Computed values

crystal  space group  system  theory  remark  result  measured
C$_{16}$H$_{14}$IN$_3$S$_2$  P1  at 6 GPa  HSE06+D3(BJ)  doubtful  hole effective mass m$_h$* harmonically averaged over directions 5.782 m_e  -
CsAgRuCl6  P312  -  CAM-B3LYP  -  net magnetization 0.22 μ_B/atom  -
ordered NbS$_{0.5}$Se$_{0.5}$Te  P3m1  P3m1 order with 10% unlike pairs  HSE06 hybrid DFT  doubtful: it includes the strain energy of another functional's geometry  formation energy per atom -0.79 eV/atom  -
L10 VRh  -  -  AM05  -  average DOS within approximately ±0.2 eV of the Fermi level 1.074 states/eV per atom; average Fermi velocity 4.449 10⁵ m/s  -
Al4 Co1 Ir1 Rh1  Amm2  -  r2SCAN+rVV10  -  atomic volume 14.0 A^3/atom  -
In5 Te6  C2/m  -4.5% biaxial strain in the (010) plane  v2-sregTM  -  average DOS within approximately ±0.4 eV of the Fermi level 0.288 states/eV per atom  -
Fe1 In4  Im$\bar{3}$m  -  HSEsol  doubtful  atomic volume 23.4 A^3/atom  -
Gd1 Ge2 Mn1 Ru1  I$\bar{4}$m2  +3% biaxial strain in the (001) plane  mBEEF  -  theoretical band-gap energy 0.00 eV  -
Co1 Y1  Cmcm  -  TM  -  theoretical band-gap energy 0.00 eV  -
MgAl2Te4  Ama2  -  MACE-MPA-0 (machine-learned potential)  -  formation energy per atom -0.58 eV/atom  -
Al3 Co3 Cu1  R3m  -  SevenNet-0 (machine-learned potential)  -  formation energy per atom -0.08 eV/atom  -
C$_{18}$H$_{12}$N$_2$S$_2$  C2  -  HSEsol  -  theoretical band-gap energy 3.77 eV  -
Fe1 N5 Nb3 Zr1  Imm2  -  TM  -  net magnetization 0.24 μ_B/atom  -
Cu1 Pb1 S3 Y1  P2$_1$/m  -  HSE06 hybrid DFT  -  atomic volume 21.7 A^3/atom  -
2H-ScCuO$_2$  P6$_3$/mmc  -  MACE-MPA-0 (machine-learned potential)  -  atomic volume 13.1 A^3/atom  volume = 12.79 Å³/atom (250 K, diffraction)
Al4 Ir1 Rh3  P4/mmm  -  r2SCAN meta-GGA  -  formation energy per atom -1.14 eV/atom  -